Calculated properties

Compound; Symmetry; Case; Functional; Remark; Result; experiment
orthorhombic Y2RuSi; Amm2; -; r²SCAN; without LO-TO splitting; highest zone-center phonon frequency 338 cm-1; -
tetragonal Mg2CdZn2S5; I-4m2; -; LDA; -; mean electron effective mass 0.19 m_e; -
LaAuGa3; I4mm; -; AM05; -; formation energy -0.7 eV/atom; -
cubic YAlF6; Fm-3m; -; SevenNet-0 (machine-learned potential); -; formation energy -3.8 eV/atom; -
trigonal Pb2CGe; P3m1; -; PET-MAD-S 1.6 (machine-learned potential); -; "shear modulus (Hill average) 23.40 GPa; Young's modulus (Hill average) 61.48 GPa; elastic constant C11 84.51 GPa; elastic constant C12 37.32 GPa; elastic constant C13 37.61 GPa; elastic constant C33 103.3 GPa"; -
monoclinic Ba4S3O; C2/m; at the lattice parameters of Ra4S3O; r²SCAN; without LO-TO splitting; highest zone-center phonon frequency 257 cm-1; -
NaBiS2; I41/amd; -; PET-OMat-S (machine-learned potential); -; formation energy -0.7 eV/atom; -
Rb2TiBr4Cl2; I4/mmm; -; r²SCAN; -; "density 3.598 g/cm³; mean distance to the nearest neighbour 2.715 Å; lattice constant a 7.422 Å; lattice constant c 10.21 Å; mean distance from Br to its nearest neighbour 2.529 Å; mean distance from Cl to its nearest neighbour 2.332 Å"; -
orthorhombic Sc9HfZr2; Immm; -; MACE-MPA-0 (machine-learned potential); -; "shear modulus (Hill average) 36.24 GPa; Young's modulus (Hill average) 89.20 GPa; highest zone-centre vibration of the computed cell 195.4 cm⁻¹; energy of mixing from Sc3Zr and Sc3Hf in the I4/mmm structure 0.435 meV/atom; Poisson's ratio (Hill average) 0.231; longitudinal speed of sound in a polycrystal 4.807 km/s"; -
orthorhombic CsPbBr3; Pnma; +1.6% uniaxial strain along [001]; r²SCAN; -; volume 39 Å³/atom; unstrained CsPbBr3 (Pnma): volume 39.83 Å³/atom (diffraction)
orthorhombic NaYSeTe; I212121; +0.8% biaxial strain parallel to (001); HSE; -; computed smallest direct gap 3.124 eV; -
monoclinic IrAgCu2; P2/m; -; WC; -; "density of states within about 0.2 eV of the Fermi level 0.718 states/eV per atom; mean Fermi velocity 3.804 10⁵ m/s"; -
RuCu; P4mm; -; PET-OMat-S (machine-learned potential); -; formation energy 0.2 eV/atom; -
Sc3BC3; P4/mmm; -; GGA-PBEsol; -; "resistivity from phonons at 300 K (in the basal plane) 28.15 μΩ cm; resistivity from phonons at 300 K (along c) 27.67 μΩ cm; electron-phonon coupling constant λ 0.323; electrons' mean free path at 300 K 6.996 nm"; -
tetragonal BaRhSnGe2; I4mm; -; r2SCAN+SOC; -; computed band gap 0.0 eV; -
Sr3In; P4/mmm; -; PET-OMAD-S (machine-learned potential); -; lowest optical phonon at the zone centre (negative if imaginary) 54.17 cm⁻¹; -